Task: estimate the DFT-r2SCAN result for Ho3Ga5O12 (Ia-3d).
Answer: atomic volume 11.4 Å³/atom
In experiments on it, the volume is 11.60 Å³/atom (300 K, diffraction).

Task: estimate the DFT-r2SCAN result for SrY5In6 (Immm).
Answer: atomic volume 27.4 Å³/atom